PBEsol predicts that rutile germania (under 4 GPa) has a hole effective mass mh* harmonically averaged over directions of 1.241 m_0, a Hill shear modulus of 137.1 GPa, a VRH Young's modulus of 348.3 GPa, an elastic stiffness constant C11 of 319.1 GPa and an elastic stiffness constant C12 of 201.3 GPa. Experimentally, GeO2 (P42/mnm) at ambient pressure has a C11 of 337.2 GPa (single crystal, ultrasonics) and a C12 of 188.2 GPa (single crystal, ultrasonics). Experimentally, GeO2 (rutile structure, P42/mnm) at ambient pressure has a shear modulus of 150.8 GPa (298 K, isotropic average). Experimentally, GeO2 (tetragonal, P42/mnm) at ambient pressure has a Young's modulus of 378 GPa (isotropic average).
PBEsol gives cubic diamond (carbon) (+2% biaxial strain parallel to (001), zero out-of-plane strain) a hole effective mass mh* harmonically averaged over directions of 0.334 m_0 and a half-trace of the in-plane stress tensor (compression negative) of 22.33 GPa. Experiment gives C (diamond, Fd-3m) a hole mass of 1.1 m_e (single crystal, 1e+16 carriers per cm³, 300 K, type IIb, p-type, optical).
rev-vdW-DF2 gives Tl₂InGaSe₄ [I4̄2m, tetragonal] a hole effective mass mh* harmonically averaged over directions of 0.450 m_0.
TASK gives K₄ZnAs₂ [R3̄m, rhombohedral] (under 1 GPa) (remark: doubtful) a hole effective mass mh* harmonically averaged over directions of 3.427 m_0.
PBE+D3(BJ) gives rock-salt barium sulfide ((001)-plane biaxial strain: +1%) a hole effective mass mh* harmonically averaged over directions of 0.561 m_0, a total energy per atom referenced to zero strain of 1.955 meV per atom and a half-trace of the in-plane stress tensor (compression negative) of 1.067 GPa.
PBE+D3(BJ) gives zinc-blende gallium arsenide [F4̄3m, cubic] a hole effective mass mh* harmonically averaged over directions of 0.065 m_0. Experiment gives it a hole mass of 0.48 m_e (density-of-states).
AM05 gives K₂PdC₂ [P3̄m1, trigonal] (under uniaxial strain of +1.5% in the [0001] direction) (remark: doubtful) a hole effective mass mh* harmonically averaged over directions of 0.801 m_0.
PBE+D3(BJ) gives brucite-type H₂CdO₂ ((0001)-plane biaxial strain: -0.8%) a hole effective mass mh* harmonically averaged over directions of 1.160 m_0, a Hill shear modulus of 23.04 GPa, a VRH Young's modulus of 59.81 GPa, an elastic stiffness constant C11 of 110.3 GPa and an elastic stiffness constant C12 of 55.53 GPa.